{"formula": "Mg2NiS4 (magnesium nickel sulfide)", "sg": "Imma", "xc": "DFT (r2SCAN)", "near-Fermi-level density of states (DOS, window half-width ≈ 0.4 eV) [states/eV per atom]": 0.453}
{"formula": "Co4Si", "sg": "I4/m", "case": "spins up-up-down", "xc": "DFT (PBEsol)", "average nearest-neighbour interatomic distance [Å]": 2.406}
{"formula": "Ba2RuCoO6 (barium ruthenium cobalt oxide)", "sg": "C2/m", "case": "on the lattice of Sr2RuCoO6", "xc": "hybrid DFT (HSE06)", "highest spin moment of any atom [Bohr magnetons]": 1.909}
{"formula": "Hf2ZrO (hafnium zirconium oxide)", "sg": "Cc", "case": "-0.5% biaxial strain in the (001) plane", "xc": "r²SCAN+D3(BJ)", "near-Fermi-level density of states (DOS, window half-width ≈ 0.2 eV) [states/eV per atom]": 0.299, "energy relative to the unstrained structure [meV per atom]": 0.794, "⟨σ_∥⟩ (tension positive) [GPa]": -1.499}
{"formula": "SrRuS3 (strontium ruthenium sulfide)", "sg": "Pnma", "xc": "DFT (PBEsol)", "net magnetization [μB/atom]": 0.12}
{"formula": "HfNI", "sg": "P4/nmm", "xc": "rev-vdW-DF2+SOC", "calculated minimum direct band gap [eV]": 1.900}
{"formula": "MgTe (magnesium telluride)", "sg": "F-43m", "xc": "HSE06+BSE", "R(589 nm) [%]": 21.89, "refractive index n (λ = 589 nm)": 2.758}
{"formula": "CdI2 (cadmium iodide)", "case": "sheet", "xc": "DFT (PBEsol)", "directionally averaged hole effective mass (harmonic mean) [m_0]": 0.721}
{"formula": "intermetallic La2Co", "sg": "R-3m", "xc": "DFT (PBEsol)", "V/N [Å³ per atom]": 27.6}
{"formula": "AuIn3Sb2Te2", "sg": "P-4m2", "xc": "hybrid DFT (HSE06)", "remark": "doubtful: the run may have ended in a false, metastable or unconverged electronic or spin state", "calculated E_g [eV]": 0.00}
{"formula": "CaAu4As2", "sg": "R-3m", "xc": "SOGGA", "V/N [Å³ per atom]": 18.9}
{"formula": "Ti2HfS4Se2", "sg": "Cm", "case": "on the lattice of Ti2PtS4Se2", "xc": "r²SCAN+D3(BJ)", "average nearest-neighbour interatomic distance [Å]": 2.440, "⟨d⟩ from the Hf site to its 6 NNs [Å]": 2.516}
{"formula": "SrAlGeH", "sg": "P3m1", "case": "+2% biaxial strain in the (10-10) plane, other dimensions held", "xc": "HSE06@PBE", "calculated E_g [eV]": 1.13}
{"formula": "intermetallic Cu5Ni7", "sg": "P3m1", "xc": "DFT (PBEsol)", "net magnetization [μB/atom]": 0.25}
{"formula": "ScPO4", "sg": "Cmcm", "xc": "MS1", "CBM effective mass [m_0]": 1.38}
{"formula": "CdSnCl6 (cadmium tin chloride)", "sg": "R-3", "xc": "DFT (r2SCAN)", "bulk modulus B_0 [GPa]": 28}
{"formula": "CsK2Au3Sb2 (cesium potassium gold antimonide)", "sg": "R-3m", "xc": "DFT (PBEsol)", "remark": "doubtful", "ε(0)": 16.3}
{"formula": "MgPd2Zn", "sg": "Fm-3m", "xc": "DFT (r2SCAN)", "near-Fermi-level density of states (DOS, window half-width ≈ 0.2 eV) [states/eV per atom]": 0.408, "mean carrier speed at the Fermi energy [10⁵ m/s]": 7.416}
{"formula": "intermetallic Sr2PtAuIn12", "sg": "I4/mmm", "xc": "DFT (r2SCAN)", "bulk modulus B_0 [GPa]": 54}
{"formula": "intermetallic MnAu4Mg3", "sg": "I4/mmm", "xc": "MACE-MPA-0 (machine-learned potential)", "c44 [GPa]": 50.12, "Voigt-Reuss-Hill Poisson ratio ν_VRH": 0.350, "polycrystalline longitudinal sound velocity [km/s]": 3.371, "transverse wave speed c_T in a polycrystalline solid [km/s]": 1.619, "Debye temperature from elastic constants [K]": 208.3}
{"formula": "intermetallic Cu2CoAl3", "sg": "P4/mmm", "xc": "PET-OMat-S (machine-learned potential)", "c44 [GPa]": 97.39, "Voigt-Reuss-Hill Poisson ratio ν_VRH": 0.331}
{"formula": "Sn8Bi2AsP3", "sg": "Pm", "xc": "DFT (PBEsol)", "V/N [Å³ per atom]": 25.4}
{"formula": "Ga5Al3Te3Se5", "sg": "P3m1", "case": "at 0.5 GPa", "xc": "GW (G₀W₀@r²SCAN)", "calculated E_g [eV]": 1.41}
{"formula": "Ti2P2O9", "sg": "P21/c", "xc": "DFT (LDA)", "calculated E_g [eV]": 3.04}
{"formula": "intermetallic CoNi4Fe3", "sg": "I4/mmm", "xc": "MACE-MPA-0 (machine-learned potential)", "Debye temperature from elastic constants [K]": 494.2}
{"formula": "AuCl3 (gold chloride)", "sg": "P21/c", "case": "+2.25% biaxial strain in the (001) plane", "xc": "r²SCAN+D3(BJ)", "median of the energy distribution of optical transitions [eV]": 4.619}
{"formula": "VTiNbS6 (vanadium titanium niobium sulfide)", "sg": "R3", "case": "on the lattice of VHfNbS6", "xc": "TASK", "near-Fermi-level density of states (DOS, window half-width ≈ 0.2 eV) [states/eV per atom]": 0.359, "spin polarisation in the vicinity of the Fermi level [%]": 99.93, "highest spin moment of any atom [Bohr magnetons]": 1.805}
{"formula": "BiS2 (bismuth sulfide)", "sg": "C2/m", "case": "-1.6% uniaxial strain along [001]", "xc": "evGW0@r²SCAN", "calculated E_g [eV]": 1.53, "measured": "BiS2 (monoclinic high-pressure phase, C2/m): band gap = 1.1 eV (powder, UV-Vis-NIR spectroscopy)"}
{"formula": "CdClI", "sg": "C2/m", "xc": "rev-vdW-DF2", "directionally averaged hole effective mass (harmonic mean) [m_0]": 0.852, "Voigt–Reuss–Hill shear modulus [GPa]": 7.22, "VRH-averaged elastic modulus E [GPa]": 19.19, "Voigt-Reuss-Hill Poisson ratio ν_VRH": 0.329}
{"formula": "tetragonal TiRh", "case": "+3% shear strain between [100] and [001]", "xc": "DFT (PBEsol)", "near-Fermi-level density of states (DOS, window half-width ≈ 0.2 eV) [states/eV per atom]": 1.218, "mean carrier speed at the Fermi energy [10⁵ m/s]": 3.536, "energy relative to the unstrained structure [meV per atom]": 2.015, "shear stress component [GPa]": 1.619}
{"formula": "InAl4PSb4", "sg": "R3m", "xc": "MACE-MPA-0 (machine-learned potential)", "c44 [GPa]": 20.55, "Voigt-Reuss-Hill Poisson ratio ν_VRH": 0.308, "H_V (empirical estimate) [GPa]": 3.471, "polycrystalline longitudinal sound velocity [km/s]": 4.413, "transverse wave speed c_T in a polycrystalline solid [km/s]": 2.324, "Debye temperature from elastic constants [K]": 252.1}
{"formula": "CdSnO3 (cadmium tin oxide)", "sg": "R-3c", "case": "+2% biaxial strain in the (0001) plane, other dimensions held", "xc": "DFT (PBEsol)", "median of the energy distribution of optical transitions [eV]": 6.212, "energy relative to the unstrained structure [meV per atom]": 12.76, "⟨σ_∥⟩ (tension positive) [GPa]": 8.253}